1. AgBiMg (P4/nmm, no. 129): WC (remark: without LO-TO splitting) highest optical phonon frequency at Γ 199 cm-1
2. As₅In₄Sb (Imm2, no. 44), on the lattice of In4GaAs5: DFT-r2SCAN (remark: without LO-TO splitting) highest optical phonon frequency at Γ 248 cm-1
3. AlInY (P6₃/mmc, no. 194): DFT-PBEsol (remark: without LO-TO splitting) highest optical phonon frequency at Γ 296 cm-1
4. As₂CdO₆Pb (R3, no. 146), on the lattice of CdSb2PbO6: DFT-r2SCAN (remark: without LO-TO splitting) highest optical phonon frequency at Γ 763 cm-1
5. stannite-type Cu₂Se₄SnZn, -2.4% uniaxial strain along [110]: vdW-DF-C09 (remark: without LO-TO splitting) highest optical phonon frequency at Γ 228 cm-1 [experiment: unstrained Cu2Se4SnZn (I-4): highest zone-centre phonon = 236 cm⁻¹ (powder, Raman)]
6. PtIr2Cu3 (P-6m2), +0.75% biaxial strain in the (0001) plane: DFT-PBEsol (remark: without LO-TO splitting) highest optical phonon frequency at Γ 243 cm-1
7. chalcopyrite CdGeP₂ (I-42d, no. 122), -0.5% uniaxial strain along [001]: PET-OMat-S (machine-learned potential) (remark: without LO-TO splitting) highest optical phonon frequency at Γ 365 cm-1
8. Cu₆MoZn (P4/mmm, no. 123): MACE-MPA-0 (machine-learned potential) (remark: without LO-TO splitting) highest optical phonon frequency at Γ 220 cm-1
9. Ta2WO8 (Cm), +2.25% biaxial strain in the (001) plane: HISS (remark: without LO-TO splitting) highest optical phonon frequency at Γ 951 cm-1
10. As₄HfPt₄Ti₂ (I-42m, no. 121): DFT-r2SCAN (remark: without LO-TO splitting) highest optical phonon frequency at Γ 294 cm-1
11. RhScSi (P-62m, no. 189): DFT-PBEsol (remark: without LO-TO splitting) highest optical phonon frequency at Γ 393 cm-1
12. C₂GeSi₂Sn (P3m1, no. 156): PET-MAD-S 1.6 (machine-learned potential) (remark: without LO-TO splitting) highest optical phonon frequency at Γ 782 cm-1
13. Al7P5As2 (R3m): DFT-r2SCAN (remark: without LO-TO splitting) highest optical phonon frequency at Γ 481 cm-1
14. Al₄LiY (P-3m1, no. 164): PET-OMat-S (machine-learned potential) (remark: without LO-TO splitting) highest optical phonon frequency at Γ 381 cm-1
15. CuF₃ (C2/m, no. 12): rVV10 (remark: without LO-TO splitting) highest optical phonon frequency at Γ 472 cm-1
16. Hf6PtAl2 (P-62m): DFT-HSE06 (remark: without LO-TO splitting) highest optical phonon frequency at Γ 316 cm-1
17. CCo₂RuSc (P4/mmm, no. 123), -1% biaxial strain in the (001) plane: DFT-PBEsol (remark: without LO-TO splitting) highest optical phonon frequency at Γ 617 cm-1
18. S (Cmcm, no. 63), at 8 GPa: r²SCAN+D3(BJ) (remark: without LO-TO splitting) highest optical phonon frequency at Γ 769 cm-1 [experiment: S (Fddd) at ambient pressure: highest zone-centre phonon = 477 cm⁻¹ (the highest of the modes with A_g symmetry, below 20 K, by vibrational spectroscopy)]
19. AsBiCaO₆ (P312, no. 149), +0.5% biaxial strain in the (11-20) plane: DFT-r2SCAN (remark: without LO-TO splitting) highest optical phonon frequency at Γ 660 cm-1
20. Rh₂TiW₃ (Fmm2, no. 42): PET-MAD-S 1.6 (machine-learned potential) (remark: without LO-TO splitting) highest optical phonon frequency at Γ 344 cm-1
21. Co₂NiPdZr₈ (P422, no. 89): DFT-PBEsol (remark: without LO-TO splitting) highest optical phonon frequency at Γ 221 cm-1
22. Al₅Ga₃N₈ (P3m1, no. 156): DFT-PBEsol (remark: without LO-TO splitting) highest optical phonon frequency at Γ 832 cm-1
23. Ag₂MgSSe₃Sn (Cm, no. 8): DFT-PBEsol (remark: without LO-TO splitting) highest optical phonon frequency at Γ 315 cm-1
24. SnPb5Se6 (P-31m): DFT (LDA) (remark: without LO-TO splitting) highest optical phonon frequency at Γ 151 cm-1